DFT results

When Al2Pd9Pt (P4/mmm) is calculated with r2SCAN, the absorption of a small sphere in water (400 to 700 nm) is 17 μm²/μm³ and the absorption of a small sphere in water (700 to 1350 nm) is 3.3 μm²/μm³. We ran r2SCAN with spin–orbit coupling on Tl2MnCl6 (Fm-3m) and found that its magnetic anisotropy constant is -0.0056 MJ/m³ and its magnetic anisotropy energy is -0.0078 meV per magnetic atom. We ran r2SCAN on CCrY2Zn (P4/mmm) and found that its magnetisation is 0.29 T and its spin polarisation at Fermi level is 3 %. When Ba4Cl10Pb (R-3m) is calculated with r2SCAN+rVV10, the calculated band gap is 4.86 eV. When BaCr(BO3)2 (P-1) is calculated with HSE06, the sizes of the largest moments within atomic spheres (Cr) is 1.72 μB. We ran r2SCAN+rVV10 on Tl2GeS3 (C2/m) and found that its formation energy is -0.49 eV per atom. When InS2Tl (R-3m) is calculated with HSE06, the calculated band gap is 1.29 eV. In experiments on InS2Tl (monoclinic layered, C2/c), the band gap is 2.23 eV (300 K, optical measurements). When MgNa2PuS4 (P2/m) is calculated with r2SCAN, the electron mass (at 13° from c) is 8.8 m_e, the electron mass (along b) is 15 m_e and the electron mass (at 13° from the normal to the bc plane) is 30 m_e.